First-principles data

cubic perovskite FeO3Sr by PBEsol+SOC → computed band gap 0.00 eV [expt.: FeO3Sr (Pm-3m): band gap 0.0 eV (film, ellipsometry)]
Al2Co3In [P4/mmm, #123] by MACE-MPA-0 (machine-learned potential) (remark: without LO-TO splitting) → highest zone-center phonon 332 cm-1